tetragonal GaBP2 in P-4m2, -1.5% biaxial strain in the (001) plane | optB88-vdW | ΔE vs. the undeformed cell: 4.997 meV per atom | direction-averaged in-plane stress σip (positive for tension): -3.392 GPa
tetragonal Na2HgO2 in I4/mmm, -4.5% biaxial strain in the (001) plane | r²SCAN (remark: doubtful) | direction-averaged hole mass mh (harmonic mean): 1.879 m₀
tetragonal ordered CdSe0.25Te0.75 in P-4m2 | DFT-LDA | computed band gap Eg: 0.37 eV
cubic MgAg2Al in Fm-3m | GGA-PBEsol | volume: 16.6 Å³/atom
B19 MoIr in Pmma | r²SCAN | volume: 14.8 Å³/atom [experiment: volume 14.64 Å³/atom (diffraction)]
antifluorite Rb2Se in Fm-3m | revTPSS | volume: 44.3 Å³/atom [experiment: volume 42.97 Å³/atom (diffraction)]
epsilon-ZrH2 in I4/mmm, at 16 GPa | GGA-PBEsol | unit-cell edge length a: 3.444 Å | lattice constant c: 4.100 Å | volumetric mass density: 6.369 g/cm3 | mean nearest-neighbour distance: 2.004 Å | shortest H nearest-neighbour distance: 2.004 Å | longest H–X distance (X = first-shell neighbor): 2.050 Å [experiment: ZrH2 (fct, I4/mmm) at ambient pressure: density 5.61 g/cm³; ZrH2 (tetragonal, I4/mmm) at ambient pressure: a = 3.52, c = 4.45 Å]
GaBPSb in P3m1, +1% biaxial strain in the (0001) plane | PBEsol+D3(BJ) | direction-averaged hole mass mh (harmonic mean): 0.234 m₀